When BiI₆InRb₂ (R3, #146) is calculated with AM05 (remark: doubtful: it includes the strain energy of another functional's geometry), the energy of formation is -1.0 eV per atom.
When a neutral Pd antisite on the Zr site (12-fold site) in PdTe₂Zr₆ (P31m, #157) (27-atom cell) is calculated with r²SCAN, the mean outward shift of the defect site's first shell of neighbours is -0.026 Å and the largest shift of a host atom is 0.088 Å.
We ran PET-MAD-S 1.6 (machine-learned potential) on Ag₁₀CuPd₇ (P-1, #2) (close pair) and found that its interaction energy of the pair (negative for attraction) is 0.096 eV.
When a Sb atom occupying a Te lattice site in HgK₂Te₂ (Ibam, #72) (1 in 12) is calculated with PBEsol, the substitution energy is 1.6 eV.
When AsGa₂P(010) (P2₁/m, #11) (5.9 Å film) is calculated with HSE12, the calculated band gap is 0.8 eV. When bulk AsGa2P (alloy, F-43m) is measured, the band gap is 2.0 eV (300 K).
When Ga substituting for Zn in Zr5ZnSn3 (P63/mcm) (1 in 4) is calculated with r²SCAN, the substitution energy is -0.8 eV.
When CdMgS₂(11-20) (R3m, #160) (6.1 Å film) is calculated with SevenNet-0 (machine-learned potential), the surface energy is 0.5 J/m².
We ran N12 on a (101) film of Ca5Ag4Zn (about 7 Å thick ({510} on the underlying cubic axes), with Li for the outermost Ag) (remark: doubtful: the run may have ended in a false, metastable or unconverged electronic or spin state) and found that its work function is 2.7 eV.
When a Sb atom occupying a Cu lattice site in Ag₂CuS₄Si (I-4, #82) (1 in 4) is calculated with LDA, the density of states within about 0.4 eV of the Fermi level is 0.444 states/eV per atom.
We ran HSE06 on a neutral Zr vacancy defect (11-fold site) in Bi₂SnZr₆ (P31m, #157) (27-atom cell) and found that its density of states within about 0.4 eV of the Fermi level is 0.354 states/eV per atom.
We ran HSE06 on a Zn atom occupying a Hg lattice site (next to 2 Se and 2 Te) in CdHgSeTe (P2, #3) (1 in 6) and found that its calculated widest gap near the Fermi level is 0.847 eV and its calculated gap between filled and empty levels is 0.847 eV.
We ran r²SCAN on a Zr atom occupying a Ti lattice site in Hf₅N₆Ti (P-6m2, #187) (1 in 4) and found that its lattice constant a is 3.123 Å, its lattice constant c is 16.19 Å, its mean distance from the doped site to its 6 nearest neighbours is 2.257 Å and its change in volume per atom is 0.932 %.
We ran r2SCAN+rVV10+SOC on a Hf atom occupying a Ta lattice site (site 2 of 3) in N₇NbTa₆ (Pm, #6) (1 in 12) (remark: doubtful: it includes the strain energy of another functional's geometry) and found that its substitution energy is -0.2 eV.
We ran r²SCAN on Au substituting for Ti in ilmenite NiTiO3 (R-3) (1 in 8) and found that its lattice constant a is 5.049 Å, its lattice constant c is 13.78 Å, its mean distance from the doped site to its 6 nearest neighbours is 2.117 Å and its change in volume per atom is 1.183 %.
We ran vdW-DF-cx on a neutral Pd vacancy (8-fold site) in MgY2Pd3Al4 (P-4m2) (40-atom cell) and found that its density of states within about 0.4 eV of the Fermi level is 0.587 states/eV per atom.
We ran PBEsol on Cu₂P₃SbSn₂ (C2, #5) and found that its energy of formation is 0.0 eV per atom.
When a sheet of HfTaSe2Te2 (Cm) (3 layers) is calculated with r²SCAN (remark: doubtful), the work function is 4.5 eV.
When RhCo3Pt (R3m) is calculated with r2SCAN+rVV10, the density of states within about 0.2 eV of the Fermi level is 0.856 states/eV per atom, the spin polarisation near the Fermi level is -55.51 % and the largest spin moment on one atom is 2.121 μB.
When HgIrMoNi (I4/mmm, #139) is calculated with r²SCAN, the volume is 15 Å³ per atom.
When a neutral Sc vacancy defect in Ga₂InN₄Sc (R-3m, #166) (32-atom cell) is calculated with PBEsol (remark: doubtful: the moment doesn't fit the electron count, so bands are partly filled on this k-mesh), the net spin moment of the cell is 1.317 μB and the largest spin moment on one atom is 0.078 μB.
When Ba₂O₂S₂Si (P2₁/m, #11) is calculated with MACE-MPA-0+D3(BJ) (machine-learned potential), the bulk modulus is 43 GPa.
When a Nb atom occupying a Si lattice site in Heusler Co₂MnSi (1 in 8) is calculated with PBEsol+DMFT, the largest lasting moment of a d shell in the paramagnet is 3.387 μB and the largest instantaneous moment of a d shell is 3.568 μB.
We ran LDA on Au₂Sn₃(10-11) (R-3c, #167) (11.7 Å film) and found that its density of states within about 0.2 eV of the Fermi level is 0.467 states/eV per atom.
When a neutral S vacancy defect (2-fold site) in GePtS₂Se (C2/m, #12) (30-atom cell) is calculated with HSE06 (remark: doubtful), the calculated widest gap near the Fermi level is 0.896 eV.
We ran PBEsol on the (11-20) surface of LaAuSi (P-6m2) (6.5 Å film) and found that its surface energy is 1.4 J/m².
When As substituting for Bi in Pt5GaBi (P4/mmm) (1 in 4) is calculated with HSE06, the density of states within about 0.4 eV of the Fermi level is 0.190 states/eV per atom.
When a Re atom occupying a Mg lattice site (site 1 of 2) in magnesium orthosilicate (P-3m1, #164) (1 in 8) is calculated with PBEsol, the net spin moment of the cell is 0.999 μB and the largest spin moment on one atom is 0.893 μB.
When NbSnTi₂ (Cmcm, #63) is calculated with LDA, the density of states within about 0.2 eV of the Fermi level is 0.931 states/eV per atom.
When AgBaSi(11-20) (P6₃/mmc, #194) (6.6 Å film) is calculated with LDA (remark: doubtful: it includes the strain energy of another functional's geometry), the surface energy is 1.0 J/m².
When a neutral Pt antisite on the Bi site in BiPt₅Si (P4/mmm, #123) (28-atom cell, from the pure elements) is calculated with HSE06 (remark: doubtful: it includes the strain energy of another functional's geometry), the defect formation energy is 0.5 eV.
When a neutral Si vacancy (4-fold site) in Ta2RuNiSi2 (R3m) (24-atom cell) is calculated with r2SCAN+rVV10, the calculated gap between filled and empty levels is 0.052 eV.
We ran r²SCAN on Ag₄SSr₂Te₃ (Amm2, #38) and found that its energy of formation is -0.8 eV per atom.